Computed values

BEEF-vdW gives Mg4PdAu2 (space group R-3m) a density of states within about 0.2 eV of the Fermi level of 0.339 states/eV per atom. PET-OMat-S (machine-learned potential) gives HgMg7S6Se2 (space group P3m1) a formation energy of -1.21 eV/atom. optB88-vdW predicts that AgAuCdSiSe4 (space group I-4) (remark: without LO-TO splitting) has a highest zone-center phonon frequency of 373 cm-1. PBEsol gives KRb3Li4Te4 (space group P-1) a formation energy of -1.06 eV/atom. PET-OMat-S (machine-learned potential) gives Cs2PdHgBr6 (space group I4/mmm) (-1% uniaxial strain along [100]) an energy relative to the unstrained cell of 0.089 meV/atom and a uniaxial stress, positive in tension of -0.062 GPa. LDA predicts that AgNi2VS4 (space group P-42m) (+2% biaxial strain in the (001) plane, other dimensions held) (remark: doubtful: the smearing may have much effect on the result) has a density of states within about 0.2 eV of the Fermi level of 1.156 states/eV per atom and a largest spin moment on one atom of 0.000 μB. PBEsol gives Ti2CrIr2CuGa2 (space group P-4m2) a net magnetic moment of 0.14 μB/atom. BEEF-vdW predicts that KNaPH (space group P3m1) (+1.5% [11-20] uniaxial strain) has a volume of 24.5 Å³/atom. PBEsol predicts that BaSnTi2O6 (space group Cm) (remark: doubtful: it relaxed to a cell whose proportions differ from the given one's by over 8%; without LO-TO splitting) has a highest zone-center phonon frequency of 682 cm-1. HISS predicts that MnRu2Co3 (space group C2/m) (using the MnFe2Co3 cell parameters) has a calculated band gap of 0.00 eV. BLYP gives Ba2CaTaO6 (space group C2/m) (+1% biaxial strain in (001), no Poisson relaxation) a calculated band gap of 0.00 eV. HSE06 predicts that Ti5Pt4Au (space group P4/mmm) has a calculated band gap of 0.00 eV. PET-OMat-S (machine-learned potential) predicts that NbNi2Ag3Al2 (space group P3m1) has a shear modulus (Hill average) of 23.78 GPa, a Young's modulus (Hill average) of 66.99 GPa, an elastic constant C11 of 157.8 GPa, an elastic constant C12 of 129.0 GPa, an elastic constant C13 of 80.06 GPa and an elastic constant C33 of 204.7 GPa. PET-OMat-S (machine-learned potential) predicts that Lu4InGaN2 (space group P-6m2) has a volume of 18.9 Å³/atom. LDA predicts that SnZnO2 (space group P21/m) has a lowest optical phonon at the zone centre (negative if imaginary) of 69.09 cm⁻¹. r²SCAN predicts that In3S4 (space group Cmmm) (-3% [010] uniaxial strain) has a longest distance from S to its first shell of neighbours of 2.757 Å and a mean transverse strain of 0.860 %. Measurements on PbZrO3 (Pbam) find a refractive index of 2.18 (at 589 nm, middle principal value). TASK gives PbZrO3 (space group R-3c) an onset of strong absorption (10 per μm) of 4.581 eV, a reflectance at 589 nm of 15.42 %, a refractive index at 589 nm of 2.293, an extinction coefficient at 589 nm of 0.000, a refractive index at 193 nm of 2.900 and an extinction coefficient at 193 nm of 1.541. PET-OMAD-S (machine-learned potential) gives K2Sn4SeS7 (space group P1) (+3% biaxial strain in the (010) plane, other dimensions held) an energy relative to the unstrained cell of 6.373 meV/atom and a mean in-plane stress, positive in tension of 0.999 GPa. In the lab, FeGa (R-3m) shows a volume of 13.33 Å³/atom (diffraction). PBEsol predicts that FeGa (space group Pm-3m) has a volume of 11.8 Å³/atom. rVV10+U gives Zn2SnSiP4 (space group I-4) a volume of 21.4 Å³/atom. r²SCAN predicts that Zr4HfTaMo2C8 (space group C2/m) (+2% biaxial strain in (001), no Poisson relaxation) has a mean distance to the nearest neighbour of 2.290 Å, a shortest distance from Zr to its first shell of neighbours of 2.330 Å and a longest distance from Zr to its first shell of neighbours of 2.368 Å. In the lab, ScB12 (Fm-3m) at ambient pressure shows a volume of 7.80 Å³/atom (diffraction). WC gives scandium dodecaboride (space group Fm-3m) (at a pressure of 3 GPa) a volume of 7.6 Å³/atom. HSE06 gives LaLi3Al2 (space group P6/mmm) (+0.5% uniaxial strain along [11-20]) a volume of 20.8 Å³/atom. Measurements on LaSi2 (I41/amd) find a formation enthalpy of -44.4 kcal/mol, or -0.642 eV/atom (298 K). LDA gives alpha-ThSi2-type lanthanum disilicide a formation energy of -0.72 eV/atom. WC predicts that K2TeI2Br2 (space group Pmmn) (remark: doubtful) has a hole mass (harmonic mean over directions) of 3.961 m_e. PBEsol+DMFT predicts that CaFe2Si2 (space group I4/mmm) (ε = -3% along [001], all other strain components zero) has a largest lasting moment of a d shell in the paramagnet of 0.462 μB, a largest instantaneous moment of a d shell of 1.725 μB and a mass enhancement of the quasiparticles of 1.558. SevenNet-0 (machine-learned potential) gives In2Tl2Al3As7 (space group R3m) a formation energy of -0.22 eV/atom. r2SCAN+rVV10 predicts that V2MoS4Se2 (space group P-6m2) has a density of 4.646 g/cm³, a mean distance to the nearest neighbour of 2.419 Å, a lattice constant a of 3.223 Å, a lattice constant c of 19.23 Å and a mean distance from the V site to its 6 nearest neighbours of 2.371 Å. PBEsol predicts that a 2D sheet of SnMgSSe has a mean electron effective mass of 0.21 m_e. HSE06 predicts that CaTiCl6 (space group R-3) has a bulk modulus of 17 GPa. r2SCAN-L predicts that LuInS3 (space group Cmc21) has a calculated smallest direct gap of 2.152 eV. LAK gives Au2Cu (space group Cmmm) (remark: doubtful: it includes the strain energy of another functional's geometry) an energy relative to the I4/mmm order of 29.62 meV/atom.